First-principles data

With DFT (r2SCAN), we obtain for SrSbF$_{5}$ [Pbcm] a highest mode slope of 1.8 cm-1/GPa, a highest mode Gruneisen parameter of 0.15, a least Gruneisen parameter of modes from 50 cm-1 of 0.04 and a bulk modulus of 44 GPa. With DFT (r2SCAN), we obtain for ZnMn$_{2}$S$_{4}$ [Fd-3m] a highest mode slope of 7.4 cm-1/GPa, a highest mode Gruneisen parameter of 1.66, a least Gruneisen parameter of modes from 50 cm-1 of -0.7 and a bulk modulus of 83 GPa. With DFT (r2SCAN), we obtain for RhPSe [P2$_{1}$3] a highest mode slope of 2.9 cm-1/GPa, a highest mode Gruneisen parameter of 1.17, a least Gruneisen parameter of modes from 50 cm-1 of 0.9 and a bulk modulus of 159 GPa. Calculations on YPt$_{2}$In [P6$_{3}$/mmc] with DFT (r2SCAN) yield a highest mode slope of 2.8 cm-1/GPa, a highest mode Gruneisen parameter of 2.14, a least Gruneisen parameter of modes from 50 cm-1 of 1.3 and a bulk modulus of 133 GPa. With DFT (r2SCAN), we obtain for Hf$_{2}$ZrC$_{3}$ [P-3m1] a highest mode slope of 3.1 cm-1/GPa, a highest mode Gruneisen parameter of 1.12, a least Gruneisen parameter of modes from 50 cm-1 of 1.12 and a bulk modulus of 240 GPa. Calculations on Co$_{3}$Ga$_{4}$ [R-3m] with DFT (r2SCAN) yield a highest mode slope of 4.0 cm-1/GPa, a highest mode Gruneisen parameter of 2.13, a least Gruneisen parameter of modes from 50 cm-1 of 1.6 and a bulk modulus of 141 GPa. Calculations on AgScSe$_{2}$ [P-3m1] with DFT (r2SCAN) yield a highest mode slope of 3.9 cm-1/GPa, a highest mode Gruneisen parameter of 1.00, a least Gruneisen parameter of modes from 50 cm-1 of 1.0 and a bulk modulus of 68 GPa. In experiments on Ca2Sb2O7 (Imma), the bulk modulus is 154.6 GPa (295 K, high-pressure X-ray diffraction to 9.23 GPa). With DFT (r2SCAN), we obtain for calcium pyroantimonate [Imma] a highest mode slope of 6.7 cm-1/GPa, a highest mode Gruneisen parameter of 1.24, a least Gruneisen parameter of modes from 50 cm-1 of -0.3 and a bulk modulus of 155 GPa. With r²SCAN+U, we obtain for CaNi$_{3}$(P$_{2}$O$_{7}$)$_{2}$ [P2$_{1}$/c] a highest mode slope of 5.6 cm-1/GPa, a highest mode Gruneisen parameter of 0.50, a least Gruneisen parameter of modes from 50 cm-1 of 0.23 and a bulk modulus of 109 GPa. Experimentally, Mg2GeO4 (Fd-3m) has a bulk modulus of 179 GPa (spinel, single crystal, 298 K, adiabatic). Calculations on magnesium orthogermanate [Fd-3m] with DFT (r2SCAN) yield a highest mode slope of 5.3 cm-1/GPa, a highest mode Gruneisen parameter of 1.23, a least Gruneisen parameter of modes from 50 cm-1 of 0.02 and a bulk modulus of 177 GPa. With r²SCAN+U, we obtain for trirutile-type nickel tantalate a highest mode slope of 4.3 cm-1/GPa, a highest mode Gruneisen parameter of 1.02, a least Gruneisen parameter of modes from 50 cm-1 of -5.6 and a bulk modulus of 209 GPa. Measurements on AgInS2 (I-42d) find a bulk modulus of 54.1 GPa (chalcopyrite). Calculations on chalcopyrite AgInS2 [I-42d] with DFT (r2SCAN) yield a highest mode slope of 5.8 cm-1/GPa, a highest mode Gruneisen parameter of 1.05, a least Gruneisen parameter of modes from 50 cm-1 of -0.4 and a bulk modulus of 59 GPa. Calculations on B$_{2}$S$_{2}$O$_{9}$ [C2] with r²SCAN+rVV10 yield a highest mode slope of 5.3 cm-1/GPa, a highest mode Gruneisen parameter of 0.11, a least Gruneisen parameter of modes from 50 cm-1 of -0.06 and a bulk modulus of 30 GPa. In experiments on TaSe2 (phase not stated), the bulk modulus is 44 GPa. Calculations on 3R-TaSe2 [R3m] with r²SCAN+rVV10 yield a highest mode slope of 1.3 cm-1/GPa, a highest mode Gruneisen parameter of 0.18, a least Gruneisen parameter of modes from 50 cm-1 of 0.18 and a bulk modulus of 36 GPa. Calculations on CaCu$_{6}$O$_{8}$ [Fm-3m] with DFT (r2SCAN) yield a highest mode slope of 6.9 cm-1/GPa, a highest mode Gruneisen parameter of 1.71, a least Gruneisen parameter of modes from 50 cm-1 of -0.5 and a bulk modulus of 140 GPa. With r²SCAN+U, we obtain for Mg$_{2}$FeO$_{4}$ [Cmmm] a highest mode slope of 3.1 cm-1/GPa, a highest mode Gruneisen parameter of 0.65, a least Gruneisen parameter of modes from 50 cm-1 of 0.46 and a bulk modulus of 133 GPa.